DFT (LDA) run on zirconium nitride (P6₃/mmc, hexagonal) finished: V/N = 11.7 Å^3/atom [observed: ZrN (Fm-3m): volume = 11.99 Å³/atom (diffraction)]
DFT-PBEsol run on Ba₄Ti₃O₁₀ (Cmce, orthorhombic), ε_[010] = +2.4%, uniaxial finished: calculated direct gap Eg,dir = 1.980 eV
DFT-PBE run on cristobalite-type boron phosphate (I4̄, tetragonal), -1.5% [110] uniaxial strain, lateral dimensions fixed finished: CBM effective mass = 0.58 mₑ
PET-MAD-S 1.6 (machine-learned potential) run on Cu₃NbSe₃S (R3m, rhombohedral), biaxial ε∥ = -1%, (112̄0) plane finished: V/N = 21.9 Å^3/atom
EAM (force field) run on titanium aluminide (P6̄m2, hexagonal), biaxial ε∥ = +0.8%, (112̄0) plane finished: lowest optical phonon frequency at Γ (imaginary shown as negative) = 79.28 cm^-1
DFT-PBE run on In₇AlP₂As₆ (Pm, monoclinic), under 4 GPa (remark: doubtful: the gap is so narrow that the bands may be inverted) finished: CBM effective mass = 0.02 mₑ
DFT-PBE run on K₂PtC₂ (P3̄m1, trigonal) finished: lowest optical phonon frequency at Γ (imaginary shown as negative) = 51.68 cm^-1
DFT-PBEsol run on Na₂CaZrO₄ (C2/m, monoclinic) finished: unit-cell parameter a = 11.07 Å, unit cell dimension b = 3.272 Å, c-axis lattice parameter = 5.775 Å, ρ = 3.895 g cm⁻³, mean distance to the closest neighbouring atom = 2.206 Å
PET-OMAD-S (machine-learned potential) run on Ag2In2Si (Cm) finished: V/N = 19.7 Å^3/atom
rVV10 run on GeBiSb3S7 (P3m1) finished: orientationally averaged effective hole mass (harmonic average) = 0.397 mₑ
PET-OMat-S (machine-learned potential) run on La₂MnSnO₆ (C2/m, monoclinic), ε_[100] = -2%, uniaxial finished: V/N = 13.8 Å^3/atom
MEAM (force field) run on CoPt (Pm-3m) (remark: without LO-TO splitting) finished: ω_max(Γ) = 302 cm^-1
DFT-PBEsol run on NiAgSi₄ (P4/mmm, tetragonal), biaxial ε∥ = -1%, (001) plane finished: V/N = 15.3 Å^3/atom
DFT-PBEsol run on Ti4Si3Ge (Pmmm), -1% biaxial strain in the (010) plane finished: near-Fermi-level density of states (DOS, window half-width ≈ 0.4 eV) = 0.616 states/eV per atom, mean in-plane normal stress in the tension-positive convention = -2.374 GPa
HSE06@PBE run on CdZnF₄, free-standing 2D crystal, uniaxial strain of +3.6% parallel to the shortest primitive vector, no Poisson relaxation finished: conduction band minimum below the vacuum level = 4.31 eV
HSE03 run on PbAl₂TiO₆ (I4̄2m, tetragonal) finished: calculated direct gap Eg,dir = 2.072 eV